DFT results

| Crystal | Symmetry | Case | Theory | Remark | Result | observed |
|---|---|---|---|---|---|---|
| Ga4TeSe3 | P3m1 | -2.4% uniaxial strain along [11-20] | PBE0@PBE | - | theoretical energy band gap 1.82 eV | - |
| TaGeSi | P3_212, trigonal | +2% (11-20) biaxial strain | PBEsol | - | cell length a 4.915 angstrom; cell parameter along the c axis 6.778 angstrom; crystal density 10.04 g cm⁻³; average nearest-neighbour interatomic distance 2.649 angstrom; shortest Ta nearest-neighbour distance 2.663 angstrom; d_max from Ta to its first coordination shell 2.912 angstrom | - |
| CoPt2NiSi4 | Pm, monoclinic | -3% (010) biaxial strain | r²SCAN | doubtful | strain-induced change in total energy 18.87 meV atom⁻¹ | - |
| BiSbSe3 | Cm, monoclinic | - | r2SCAN+rVV10 | doubtful: it includes the strain energy of another functional's geometry | heat of formation -0.31 eV atom⁻¹ | - |
| CaCuP | P6_3/mmc, hexagonal | uniaxial strain ∥ [0001]: +3% | r²SCAN | - | theoretical energy band gap 0.00 eV | CaCuP (hexagonal, planar Cu-P sheets, P63/mmc): band gap = 0.9 eV (film, optical transmission and reflection) |
| Fe2Co2PtNi7 | Pmm2 | - | PBE | - | DOS within ~0.4 eV of EF 1.054 states/eV per atom; DOS spin polarization near EF -56.75 %; maximum site-projected spin moment 2.813 Bohr magnetons | - |
| scandia | C2/m, monoclinic | using the In2O3 cell parameters | PBEsol | doubtful | effective mass of electrons 3.77 m0 | - |
| simple cubic tin | - | - | r2SCAN+SOC | doubtful | DOS within ~0.2 eV of EF 0.514 states/eV per atom | - |
| 2H delafossite silver cobalt oxide | - | (0001) biaxial strain, ε∥ = +2.25%, ε⊥ = 0 | r²SCAN | - | lowest optical phonon frequency at Γ (imaginary shown as negative) 43.03 cm⁻¹ | - |
| AlB3N4 | Imm2, orthorhombic | external pressure of 3 GPa | HSE06@PBE | - | theoretical lowest direct bandgap 4.037 eV | - |
| InGaAlN3 | P3m1, trigonal | - | PET-OMat-S (machine-learned potential) | - | C44 73.17 GPa; Hill-averaged Poisson ratio 0.262; Vickers hardness predicted by an empirical model 13.05 GPa; longitudinal sound speed in the polycrystalline material 6.980 km s⁻¹; isotropic aggregate VS 3.964 km s⁻¹; Debye temperature derived from elastic moduli 561.5 K | - |
| LuTaO4 | I-4m2 | - | r2SCAN+rVV10 | - | theoretical lowest direct bandgap 3.523 eV | - |
| PbSi | P6_3mc, hexagonal | - | r²SCAN | doubtful: it includes the strain energy of another functional's geometry | energy difference ΔE with respect to the I-4m2 phase -172.2 meV atom⁻¹ | - |
| As2P5I3 | Cm, monoclinic | external pressure of 4 GPa | PBE+D3(BJ) | - | mean atomic volume 21.9 Å³ per atom | - |
| TiMn2 | P6_3/mmc, hexagonal | +1% (0001) biaxial strain | LDA | - | mean atomic volume 11.9 Å³ per atom | unstrained TiMn2 (P63/mmc): volume = 13.38 Å³/atom (diffraction) |
| Ga4Al3As7 | R3m, rhombohedral | ordered R3m structure with 14% unlike-atom pairs | GFN1-xTB (tight binding) | - | mean atomic volume 23.0 Å³ per atom | - |